Simulation summary

Q: What does PBEsol give for trigonal ruthenium chromium nitride RuCrN2 (P3m1, no. 156) (fixed RuWN2 cell)?
A: The theoretical VBM–CBM gap is 0.00 eV.

Q: What does HSE06@PBE give for Ca3PbF8 (Cmmm) (+3% biaxial strain in the (001) plane, other dimensions held)?
A: The theoretical lowest direct bandgap is 6.424 eV.

Task: estimate the PET-MAD-S 1.6 (machine-learned potential) result for orthorhombic Ga3Al2B3N8 (Pmm2, no. 25) (remark: doubtful: it includes the strain energy of another functional's geometry).
Answer: formation energy -0.62 eV/atom

Task: estimate the PBE result for hexagonal intermetallic LaGa2 (P6/mmm, no. 191).
Answer: V/N 24.2 Å^3/atom
When it is measured, the volume is 23.72 Å³/atom (293 K, diffraction).

Q: What does PBEsol give for Mo2GeSn (P-6m2) (at 4 GPa)?
A: The V/N is 16.5 Å^3/atom.

Task: estimate the SCAN result for spinel CdIn2Se4 (under uniaxial strain of +2.4% in the [111] direction).
Answer: theoretical lowest direct bandgap 0.458 eV
In experiments on unstrained CdIn2Se4 (α, P-42m), the smallest direct gap is 1.64 eV (optical absorption).

Task: estimate the MACE-MPA-0 (machine-learned potential) result for orthorhombic cadmium tin magnesium oxide CdSn2MgO4 (Imm2, no. 44).
Answer: V/N 17.8 Å^3/atom

Q: What does GW (G0W0 from PBE) give for cubic magnesium antimonide Mg3Sb2 (Pn-3m, no. 224)?
A: The theoretical VBM–CBM gap is 0.97 eV.
In experiments on Mg3Sb2 (α, P-3m1), the band gap is 0.82 eV (298 K).

Task: estimate the PET-OMat-S (machine-learned potential) result for tetragonal intermetallic Ag6InSn (P4/mmm, no. 123) ((100) in-plane biaxial strain of -1%).
Answer: V/N 19.2 Å^3/atom

Q: What does MACE-MPA-0 (machine-learned potential) give for cubic potassium telluride K2Te (Fm-3m, no. 225) ((110) in-plane biaxial strain of +0.5%)?
A: The strain energy is 0.199 meV per atom and the avg. in-plane stress (+ = tension) is 0.135 GPa.

Task: estimate the PBEsol result for tetragonal nickel indium silicide NiInSi (I4mm, no. 107).
Answer: density of electronic states g(E) within roughly 0.2 eV on either side of the Fermi level 0.532 states/eV per atom and avg. Fermi velocity vF 7.753 10⁵ m/s

Task: estimate the PBE result for rhombohedral scandium aluminum indium nitride Sc8AlInN10 (R-3m, no. 166) (at a pressure of 6 GPa).
Answer: lattice parameter along the a axis 3.162 Å, cell length c 76.76 Å, mass density 4.809 g/cm3, mean NN distance 2.219 Å, distance from scandium to the closest atom in its first coordination shell 2.210 Å and largest Sc–ligand distance in the first coordination shell 2.241 Å

Task: estimate the PBE result for a two-dimensional structure of hafnium zirconium bismuth bromide HfZrBi2Br2.
Answer: density of electronic states g(E) within roughly 0.2 eV on either side of the Fermi level 0.513 states/eV per atom

Task: estimate the vdW-DF-cx result for hexagonal palladium telluride PdTe2 (P6_3/mmc, no. 194).
Answer: density of electronic states g(E) within roughly 0.2 eV on either side of the Fermi level 0.492 states/eV per atom

Q: What does r²SCAN give for monoclinic intermetallic IrCu3Al8 (C2, no. 5) (remark: doubtful: it includes the strain energy of another functional's geometry)?
A: The formation energy is -0.30 eV/atom.

Q: What does r²SCAN give for tetragonal manganese sulfide MnS (P4/nmm, no. 129) (at a pressure of 2 GPa) (remark: doubtful: it includes the strain energy of another functional's geometry)?
A: The enthalpy per atom referenced to the NiAs-type polymorph is 94.91 meV per atom.

Task: estimate the PBEsol result for Fe2Ge3Si (Fmm2) (+1.5% shear strain between [001] and [010]).
Answer: mean NN distance 2.460 Å, distance from germanium to the closest atom in its first coordination shell 2.471 Å and largest Ge–ligand distance in the first coordination shell 3.134 Å

Q: What does PET-OMAD-S (machine-learned potential) give for trigonal Ta6CN2 (P312, no. 149) ((10-10) in-plane biaxial strain of -1.6%)?
A: The strain energy is 10.01 meV per atom and the avg. in-plane stress (+ = tension) is -7.865 GPa.

Q: What does r²SCAN+D3(BJ) give for orthorhombic AlB5As6 (Amm2, no. 38)?
A: The mh* (harmonic average over directions) is 0.509 m0.

Q: What does PBE+D3(BJ) give for Mo2Se3Te (P3m1) (+1.5% uniaxial strain along [0001], other dimensions held)?
A: The mean NN distance is 2.564 Å, the distance from tellurium to the closest atom in its first coordination shell is 2.706 Å and the largest Te–ligand distance in the first coordination shell is 2.706 Å.

Q: What does r²SCAN+rVV10 give for orthorhombic WMoSiN (Pmm2, no. 25) (remark: doubtful: it includes the strain energy of another functional's geometry)?
A: The formation energy is -0.17 eV/atom.

Q: What does PET-OMat-S (machine-learned potential) give for trigonal indium yttrium aluminum nitride InY2AlN4 (P3m1, no. 156)?
A: The G_VRH is 33.67 GPa, the polycrystalline Young's modulus (Hill) is 92.18 GPa, the elastic modulus C11 is 166.5 GPa, the elastic modulus C12 is 95.18 GPa, the elastic modulus C13 is 91.99 GPa and the elastic modulus C33 is 162.9 GPa.

Q: What does CHGNet 0.3.0 (machine-learned potential) give for rutile NiF2 (P42/mnm) (+2% biaxial strain in the (001) plane)?
A: The lowest zone-center optical phonon frequency (negative if imaginary) is 61.12 1/cm.

Q: What does LDA give for tetragonal lead tin selenide Pb2SnSe3 (I4/mmm, no. 139) (at a pressure of 1 GPa)?
A: The V/N is 27.1 Å^3/atom.

Task: estimate the MACE-MPA-0 (machine-learned potential) result for monoclinic ordered Ge0.125Si0.875 (C2/m, no. 12) ((010) in-plane biaxial strain of +1.5%).
Answer: strain energy 5.190 meV per atom and avg. in-plane stress (+ = tension) 2.588 GPa

Q: What does LDA give for ε-TaN (P-62m, no. 189)?
A: The lattice parameter along the a axis is 5.148 Å, the cell length c is 2.876 Å, the mass density is 14.71 g/cm3, the mean NN distance is 2.063 Å and the minimum Ta–neighbor distance d_min is 2.025 Å.
Measurements on it find a = 5.191, c = 2.906 Å (ε, hexagonal) and a density of 14.1 g/cm³ (hexagonal, directly measured, not X-ray density).

Task: estimate the PBE result for tetragonal rubidium palladium bromide Rb2PdBr4 (P4/mmm, no. 123).
Answer: theoretical VBM–CBM gap 1.26 eV

Task: estimate the PBEsol result for orthorhombic intermetallic MnFe2 (Fmmm, no. 69) ((001) in-plane biaxial strain of -1.5%).
Answer: lattice parameter along the a axis 2.719 Å, b lattice parameter 3.853 Å, cell length c 12.02 Å, mass density 8.792 g/cm3, mean NN distance 2.358 Å and distance from manganese to the closest atom in its first coordination shell 2.358 Å

Task: estimate the PBEsol result for SbTiNbO6 (P-1) (-0.5% biaxial strain in the (001) plane).
Answer: mh* (harmonic average over directions) 0.948 m0, strain energy 0.535 meV per atom and avg. in-plane stress (+ = tension) -1.126 GPa

Task: estimate the PBEsol result for monoclinic tantalum platinum silicide Ta3PtSi4 (Pm, no. 6).
Answer: lattice parameter along the a axis 5.039 Å, b lattice parameter 3.877 Å, cell length c 6.247 Å, mass density 11.71 g/cm3, mean NN distance 2.470 Å and lattice angle β of the conventional cell 98.85 °

Task: estimate the PBE result for PtBiSb (R3) (-0.5% biaxial strain in the (0001) plane).
Answer: V/N 25.4 Å^3/atom

Task: estimate the PET-OMat-S (machine-learned potential) result for tetragonal CuAsTe2 (P-4m2, no. 115) (remark: without LO-TO splitting).
Answer: highest-frequency Γ mode without LO–TO splitting 170 1/cm